{"formula": "Au2GaInS4", "sg": "I-4", "xc": "HSE06", "volume per atom [Å^3/atom]": 22.7}
{"formula": "Sb2ZnZr", "sg": "Amm2", "xc": "r2SCAN", "ΔHf [eV/atom]": -0.42}
{"formula": "NbRu5Si4", "sg": "P4/mmm", "xc": "PBEsol", "remark": "without LO-TO splitting", "top zone-centre optical mode [cm^-1]": 456}
{"formula": "B2CTe", "sg": "I-42d", "xc": "HSE06", "remark": "doubtful: it includes the strain energy of another functional's geometry", "ΔHf [eV/atom]": 0.46}
{"formula": "ordered CaS0.5Te0.5", "sg": "P4/mmm", "xc": "PET-OMAD-S+D3(BJ) (machine-learned potential)", "volume per atom [Å^3/atom]": 25.8}
{"formula": "AlCu2Ni", "sg": "P4/mmm", "xc": "SevenNet-l3i5 (machine-learned potential)", "bulk modulus [GPa]": 152}
{"formula": "Al3AsInP2Sb", "sg": "Cm", "xc": "HSE06", "volume per atom [Å^3/atom]": 24.3}
{"formula": "body-centered cubic W", "expt.": "plasma energy 6.41 eV (Drude fit by eye to infrared optical constants); W (Im-3m): product of resistivity and mean free path 10.1 10⁻¹⁶ Ω m² (film, by Fuchs' model, Fuchs-Sondheimer fit of resistivity against thickness)", "xc": "PBEsol", "N(E) within ~0.4 eV of EF [states/eV per atom]": 0.491, "orientationally averaged unscreened plasma frequency [eV]": 7.822, "direction-averaged resistivity scaling figure of merit (ρ0λ) [10⁻¹⁶ Ω m²]": 7.889}
{"formula": "LuCu2", "sg": "Fd-3m", "xc": "SevenNet-l3i5 (machine-learned potential)", "ΔHf [eV/atom]": -0.21}
{"formula": "ordered GaP0.5As0.5", "sg": "Pmc2_1", "xc": "r2SCAN", "lattice constant a [Å]": 3.918, "b lattice parameter [Å]": 6.783, "unit-cell edge length c [Å]": 6.458, "mass density [g/cm³]": 4.748, "mean nearest-neighbour distance [Å]": 2.383}
{"formula": "AuIr3", "sg": "R-3m", "case": "biaxial ε∥ = +1%, (0001) plane", "xc": "SevenNet-0 (machine-learned potential)", "remark": "without LO-TO splitting", "top zone-centre optical mode [cm^-1]": 145}
{"formula": "CuK4O2RbSe", "sg": "P4/mmm", "xc": "HSE06", "calculated VBM–CBM gap [eV]": 2.58}